Calculated properties

[r2SCAN+D4] bismuthinite (bismuth(III) sulfide) in Pnma, no. 62: shear modulus (isotropic average) = 17.4 GPa, polycrystalline elastic modulus E = 44.6 GPa, isotropic Poisson's ratio = 0.280, elastic tensor component C11 = 39.2 GPa, elastic tensor component C12 = 20.7 GPa, elastic tensor component C13 = 17.2 GPa; vs experiment: Young's modulus 41.5 GPa
[rVV10] bcc iron: cell volume per atom = 11.5 A^3/atom; vs experiment: volume 11.73 Å³/atom (diffraction)
[r²SCAN] mercury(II) chloride (HgCl2) in Pnma, no. 62: unit-cell parameter a = 12.877 Å, unit-cell edge length b = 6.041 Å, unit-cell parameter c = 4.350 Å; vs experiment: a = 12.735, b = 5.963, c = 4.325 Å (diffraction, on the paper's own axes)
[r2SCAN+D3] bismuth orthosilicate (Bi4Si3O12) in I-43d, no. 220: ε∞ = 3.97
[r2SCAN+D3] rocksalt potassium chloride in Fm-3m, no. 225: νTO(Γ) = 154 cm^-1; vs experiment: zone-centre TO phonon 143.3 cm⁻¹
[revPBE+D3] elpasolite cesium sodium iron chloride: highest zone-centre mode frequency (LO/TO splitting included) = 275 cm^-1
[PBE] beta-CdTeO3 in Pnma: ΔHf = -1.08 eV atom⁻¹; vs experiment: CdTeO3 (amorphous): formation enthalpy -618 kJ/mol, or -1.28 eV/atom
[optB86b-vdW] B1 sodium iodide: νTO(Γ) = 121 cm^-1; vs experiment: zone-centre TO phonon 117 cm⁻¹ (infrared reflectivity oscillator fit)
[OFR2] CuMg2 in Fddd, no. 70: unit-cell parameter a = 5.192 Å, unit-cell edge length b = 8.877 Å, unit-cell parameter c = 18.079 Å; vs experiment: a = 9.07 Å (oF48, on the paper's own axes)
[BLYP] CrNaO6Si2 in C2/c, no. 15: calculated energy band gap = 2.12 eV
[OFR2] alpha-MoSi2 in I4/mmm: ΔHf = -0.45 eV atom⁻¹; vs experiment: formation enthalpy -131.5 kJ/mol, or -0.4543 eV/atom (tetragonal)
[AM05] alpha-tin monosulfide: speed of sound for longitudinal waves = 3.41 km/s, shear wave velocity = 2.05 km/s, Debye temp. = 230 K; vs experiment: longitudinal speed of sound 3715 m/s, or 3.715 km/s (ultrasonic pulse echo), transverse speed of sound 1701 m/s (ultrasonic pulse echo), Debye temperature 270 K (orthorhombic, 80 K)
[r²SCAN] eta-Ni2OTi4: spin moment at the Ti site = 0.45 μB, spin moment at the Ni site = 0.41 μB
[PBE+D3] rhombohedral titanium trifluoride in R-3c, no. 167: ΔHf = -3.29 eV atom⁻¹; vs experiment: formation enthalpy -343.1 kcal/mol (298 K)
[G0W0@HSE06] rhombohedral boron carbide in R-3m, no. 166, on the r2SCAN structure: calculated energy band gap = 2.86 eV; vs experiment: band gap 2.09 eV (boron carbide, exact stoichiometry not stated; later revised value)
[B3LYP] antifluorite dipotassium oxide: calculated minimum vertical gap between the valence and conduction bands = 3.83 eV